First-principles data

| Formula | Space group | System | observed | Theory | Remark | Result |
|---|---|---|---|---|---|---|
| In2GaAlSe6 | P-6m2 | - | - | MACE-MPA-0 (machine-learned potential) | - | arithmetic mean of the Voigt and Reuss shear moduli 13.58 GPa; modulus of elasticity (Hill average) 37.76 GPa; elastic stiffness coefficient c11 77.79 GPa; elastic stiffness coefficient c12 68.37 GPa; elastic stiffness coefficient c13 32.43 GPa; elastic stiffness coefficient c33 97.70 GPa |
| InGaSb2 | Ima2 | - | - | PET-MAD-S 1.6 (machine-learned potential) | - | v_L (polycrystal) 3.692 km s⁻¹; transverse acoustic velocity v_T in polycrystalline form 2.070 km s⁻¹; Debye temperature from elastic wave velocities 216.1 K |
| Ag2Ca2SbAs | #25 | - | - | MACE-MPA-0 (machine-learned potential) | without LO-TO splitting | maximum zone-center phonon frequency (no LO-TO splitting) 185 cm⁻¹ |
| VMoI6 | #162 | - | - | HSE06 | - | maximum spin magnetic moment on a single atom 2.253 μB |
| hexagonal Ti3Sn | - | shear strain of +3% between the [11-20] and [0001] directions | - | PET-OMat-S (machine-learned potential) | - | energy difference ΔE with respect to the unstrained lattice 1.241 meV atom⁻¹; tangential stress 0.774 GPa |
| MoCrNi2 | P4/mmm | - | - | SevenNet-0 (machine-learned potential) | - | lowest Γ-point phonon frequency excluding acoustic modes (imaginary reported as negative) 126.1 cm⁻¹ |
| galena (PbS) | - | (001) plane strained biaxially by -0.5% | unstrained PbS (Fm-3m): band gap = 0.41 eV (powder, diffuse reflectance) | HSE06@PBE | - | calculated E_g 0.82 eV |
| SbSeI | #62 | (100) plane strained biaxially by +1.2% | - | PBE+D3(BJ) | - | first-shell Sb bond distance (max.) 3.160 Å; ε_⊥ (normal to the (100) plane) -0.935 % |